DFT results

HSE03 gives a sheet of TiPtS3Se a calculated band gap Eg of 1.34 eV. DFT (PBE) predicts that an isolated sheet of WSeS (uniaxially strained by +2.25% along a shortest lattice vector, transverse dimensions unchanged) (remark: doubtful) has an ionization potential (IP) of 5.27 eV. DFT (PBEsol) predicts that Sr2OF2 (space group Cmmm) has a lowest zone-center optical phonon frequency (negative if imaginary) of -64.54 cm-1. DFT (PBEsol) gives NiVAsO6 (space group Cc) (remark: doubtful) an orientationally averaged effective hole mass (harmonic average) of 7.092 m_0. DFT (PBE) predicts that VLi₇As₄ (space group C2/c, no. 15) (shear strain of +3.6% between the [100] and [010] directions) has a calculated minimum direct band gap of 1.030 eV. DFT (PBEsol) predicts that HfLi₈O₆ (space group R-3, no. 148) (+3% biaxial strain parallel to (0001)) has a calculated minimum direct band gap of 5.230 eV. PET-OMat-S+D3(BJ) (machine-learned potential) predicts that Zn₂As₂O₇ (space group C2/m, no. 12) (+1.5% biaxial strain parallel to (100)) has a strain energy per atom of 3.118 meV/atom and an average in-plane stress (tensile positive) of 2.636 GPa. rigid-ion Morse (force field) predicts that ZnCaO₂ (space group I4₁/amd, no. 141) has a lowest zone-center optical phonon frequency (negative if imaginary) of -151.3 cm-1. DFT (PBEsol) predicts that ZnHg₂MgSe₄ (space group C2, no. 5) has a total energy with respect to the Pmm2-ordered phase of -0.286 meV/atom. DFT (PBEsol) gives Cu₂CsBr₃ (space group Cmcm, no. 63) a calculated band gap Eg of 1.74 eV. In experiments on it, the optical gap is 3.89 eV (powder, photoluminescence excitation peak at room temperature). HSEsol predicts that gamma-Ni₂SiO₄ (ferromagnetic order) has a highest spin magnetic moment among all atomic sites of 1.708 μ_B. When Ni2SiO4 (Pnma) is measured, the ordered moment is 2.03 μB (for Ni, 2 K, neutron powder diffraction). SevenNet-l3i5 (machine-learned potential) predicts that Al₄GaSc₃O₁₂ (space group R3, no. 146) (remark: without LO-TO splitting) has a highest Γ-point phonon frequency of 720 cm-1. DFT (PBEsol) predicts that PbSn2Se3 (space group P-3m1) has a cell parameter a of 4.237 Å, a c lattice constant of 10.41 Å, a ρ_calc of 6.994 g/cm^3, an average nearest-neighbour interatomic distance of 2.987 Å, a minimum first-shell distance around Se of 2.975 Å and a longest Se bond length in the first coordination shell of 3.043 Å. DFT (PBE) gives Al₆NbTi (space group Cmmm, no. 65) a lowest zone-center optical phonon frequency (negative if imaginary) of 161.3 cm-1. DFT (PBEsol) predicts that AuTe₂I (space group Pmma, no. 51) (-3% biaxial strain parallel to (001)) has a longest I bond length in the first coordination shell of 3.957 Å and a relative change in the (001) interplanar spacing of 3.392 %. MACE-MPA-0 (machine-learned potential) predicts that θ-TaN has an enthalpy of formation of -1.10 eV per atom. In experiments on TaN (phase not stated), the formation enthalpy is -252.3 kJ/mol (298 K). revTPSS gives PtTi₃Si₄ (space group Pm, no. 6) (+2% biaxial strain parallel to (001)) a density of states N(E) averaged over approximately EF ± 0.2 eV of 0.660 states/eV per atom. DFT (r2SCAN) gives V₂GeO₄F₂ (space group Pnma, no. 62) (+1% biaxial strain parallel to (100)) a highest spin magnetic moment among all atomic sites of 1.507 μ_B, a strain energy per atom of -11.54 meV/atom and an average in-plane stress (tensile positive) of 1.627 GPa. hybrid DFT (HSE06) gives an isolated sheet of GeSb₂Te₄ (uniaxially strained by +4% along a shortest lattice vector, transverse dimensions unchanged) (remark: doubtful: the step to a band edge, which was taken from another method's bands, may not hold here) an electron affinity χ of 4.61 eV. DFT (r2SCAN) gives geversite (PtSb₂) an enthalpy of formation of -0.53 eV per atom. In experiments on it, the formation enthalpy is -161 kJ/mol (at 298 K, by direct synthesis calorimetry). MACE-MPA-0 (machine-learned potential) gives a sheet of Sn4S3Se (+0.75% biaxial strain in its plane) a strain energy per atom of 0.735 meV/atom and an average in-plane stress (tensile positive) of 0.679 N/m. DFT-LDA predicts that RbLiTa2O6 (space group Fm-3m) has an effective mass of electrons of 0.39 m_0. DFT (r2SCAN) predicts that MoWN₂ (space group Pmc2₁, no. 26) (+1.5% biaxial strain parallel to (100)) has a longest Mo bond length in the first coordination shell of 2.271 Å and a relative change in the (100) interplanar spacing of -0.833 %. DFT (PBEsol) predicts that L12 Pd3Sn (space group Pm-3m) (+1% uniaxial strain along [111], other dimensions held) (remark: without LO-TO splitting) has a highest Γ-point phonon frequency of 204 cm-1. DFT (PBEsol) predicts that CuZr (space group Pm-3m) (-1.6% uniaxial strain along [110]) has a ρ_calc of 7.699 g/cm^3, an average nearest-neighbour interatomic distance of 2.781 Å, a minimum first-shell distance around Zr of 2.781 Å and a longest Zr bond length in the first coordination shell of 2.797 Å. Measurements on unstrained CuZr (amorphous, metallic glass) find a density of 7.33 g/cm³. DFT (r2SCAN) predicts that ScKF₄ (space group I-4m2, no. 119) has an enthalpy of formation of -3.71 eV per atom. DFT-LDA predicts that Al₃GaO₆ (space group R3, no. 146) (shear strain of +5.4% between the [11-20] and [0001] directions) has a calculated minimum direct band gap of 4.796 eV. Experiment gives Al3GaO6 (alloy, R-3c) a band gap of 7.88 eV (film, XPS energy-loss onset). PET-OMAD-S (machine-learned potential) predicts that Y3ScO6 (space group R3) (+0.5% biaxial strain in the (10-10) plane) has a volume of 13.6 Å^3/atom. DFT (PBE) predicts that ZnMg₃O₄ (space group Imm2, no. 44) has an orientationally averaged effective hole mass (harmonic average) of 1.975 m_0. DFT (r2SCAN) predicts that L12 Au₃Ag (remark: without LO-TO splitting) has a highest Γ-point phonon frequency of 150 cm-1. PBE+D4 gives In2PAs (space group P3m1) (remark: without LO-TO splitting) a highest Γ-point phonon frequency of 303 cm-1. DFT (PBE) predicts that Zn₂CdS₃ (space group P3m1, no. 156) (+1.2% biaxial strain parallel to (0001)) has a volume of 22.4 Å^3/atom.